{"formula": "monoclinic Bi4AsO4I", "sg": "No. 12", "xc": "DFT (LDA)", "V/N [Å3/atom]": 19.4}
{"formula": "hexagonal Ta3Ir3Ge2Si", "sg": "No. 174", "xc": "MACE-MPA-0 (machine-learned potential)", "V/N [Å3/atom]": 15.4}
{"formula": "Se", "sg": "Pmma", "xc": "DFT (LDA)", "V/N [Å3/atom]": 21.4, "experiment": "Se (P21/c): volume = 30.13 Å³/atom (diffraction)"}
{"formula": "gamma-CuBr", "sg": "F-43m", "xc": "PBEsol+D3(BJ)", "V/N [Å3/atom]": 21.0, "experiment": "volume = 23.09 Å³/atom (diffraction)"}
{"formula": "rhombohedral aluminum(III) oxide", "sg": "No. 160", "xc": "DFT-r2SCAN", "V/N [Å3/atom]": 9.0, "experiment": "Al2O3 (R-3c): volume = 8.48 Å³/atom (diffraction)"}
{"formula": "fcc cobalt metal", "xc": "SevenNet-0 (machine-learned potential)", "V/N [Å3/atom]": 10.9, "experiment": "volume = 11.13 Å³/atom (291 K, diffraction)"}
{"formula": "In2PAs", "sg": "P-4m2", "xc": "PBE+D3", "V/N [Å3/atom]": 27.2}
{"formula": "brookite TiO2", "sg": "Pbca", "xc": "rigid-ion Morse (force field)", "V/N [Å3/atom]": 10.8, "experiment": "volume = 10.72 Å³/atom (diffraction)"}
{"formula": "NaAlSi", "sg": "P4/nmm", "case": "+0.75% biaxial strain in the (001) plane", "xc": "DFT (LDA)", "V/N [Å3/atom]": 20.0, "experiment": "unstrained NaAlSi (P4/nmm): volume = 21.03 Å³/atom (diffraction)"}
{"formula": "Fe3CoPdNi7", "sg": "Pmm2", "case": "-0.75% biaxial strain in the (001) plane", "xc": "PET-OMat-S (machine-learned potential)", "V/N [Å3/atom]": 11.3}
{"formula": "orthorhombic TaMo", "sg": "No. 65", "xc": "EAM (force field)", "V/N [Å3/atom]": 16.6}
{"formula": "rhombohedral TiSi3O8", "sg": "No. 160", "case": "ordered, space group R3m, 50% unlike pairs", "xc": "SevenNet-0+D3(BJ) (machine-learned potential)", "V/N [Å3/atom]": 18.9}
{"formula": "HgTe", "sg": "F-43m", "xc": "PET-MAD-S 1.6 (machine-learned potential)", "V/N [Å3/atom]": 35.6, "experiment": "volume = 33.50 Å³/atom (diffraction)"}
{"formula": "bcc vanadium metal", "xc": "DFT-PBE", "V/N [Å3/atom]": 13.5, "experiment": "volume = 13.86 Å³/atom (diffraction)"}
{"formula": "monoclinic ordered Mg0.75Zn0.25O", "sg": "No. 12", "xc": "rigid-ion Morse (force field)", "V/N [Å3/atom]": 9.4}
{"formula": "In2AlSb3", "sg": "P3m1", "case": "+1% uniaxial strain along [11-20]", "xc": "DFT (LDA)", "V/N [Å3/atom]": 31.6}
{"formula": "tetragonal lanthanum copper oxytelluride", "sg": "No. 129", "xc": "PET-OMAD-S (machine-learned potential)", "V/N [Å3/atom]": 19.6}
{"formula": "monoclinic W6C5", "sg": "No. 12", "xc": "PET-OMat-S (machine-learned potential)", "V/N [Å3/atom]": 11.0}
{"formula": "rhombohedral PbSnI4", "sg": "No. 166", "case": "+0.5% equibiaxial strain in (0001)", "xc": "rev-vdW-DF2", "V/N [Å3/atom]": 41.9}
{"formula": "tetragonal Sr2TiRuO6", "sg": "No. 123", "case": "+1.2% equibiaxial strain in (100)", "xc": "DFT-PBEsol", "remark": "doubtful", "V/N [Å3/atom]": 12.0}
{"formula": "SnS", "sg": "P63/mmc", "xc": "r²SCAN+rVV10", "V/N [Å3/atom]": 24.4, "experiment": "SnS (Pnma): volume = 24.31 Å³/atom (diffraction)"}
{"formula": "filled skutterudite CeFe4P12", "sg": "No. 204", "xc": "PET-OMat-S (machine-learned potential)", "V/N [Å3/atom]": 13.9}
{"formula": "trigonal Cd4Hg2SSe5", "sg": "No. 156", "case": "+0.8% equibiaxial strain in (11-20)", "xc": "Stillinger-Weber (force field)", "V/N [Å3/atom]": 27.6}
{"formula": "orthorhombic lithium bisulfide", "sg": "No. 26", "xc": "AM05", "V/N [Å3/atom]": 16.1, "experiment": "volume = 15.81 Å³/atom (diffraction)"}
{"formula": "tetragonal Ca3HfTiO7", "sg": "No. 107", "xc": "MACE-MPA-0 (machine-learned potential)", "V/N [Å3/atom]": 13.3}
{"formula": "orthorhombic TiTaSi4", "sg": "No. 22", "case": "+2% equibiaxial strain in (010)", "xc": "PET-OMat-S (machine-learned potential)", "V/N [Å3/atom]": 14.9}
{"formula": "inverse perovskite Ba3PbO", "sg": "No. 221", "xc": "DFT-r2SCAN", "V/N [Å3/atom]": 33.5, "experiment": "volume = 32.54 Å³/atom (diffraction)"}
{"formula": "trigonal Fe5CoSe6", "sg": "No. 164", "xc": "DFT-PBE", "V/N [Å3/atom]": 15.8}
{"formula": "trigonal BAlAsSb", "sg": "No. 156", "case": "under 4 GPa", "xc": "PET-OMAD-S (machine-learned potential)", "V/N [Å3/atom]": 19.4}
{"formula": "alpha-titanium", "sg": "No. 194", "xc": "PBE+rVV10L", "V/N [Å3/atom]": 17.2, "experiment": "volume = 17.66 Å³/atom (diffraction)"}
{"formula": "Hg5S3Se2", "sg": "R3m", "xc": "PET-MAD-S 1.6+D3(BJ) (machine-learned potential)", "V/N [Å3/atom]": 27.1}
{"formula": "SnGe3", "sg": "P-6m2", "xc": "GFN1-xTB (tight binding)", "V/N [Å3/atom]": 26.3}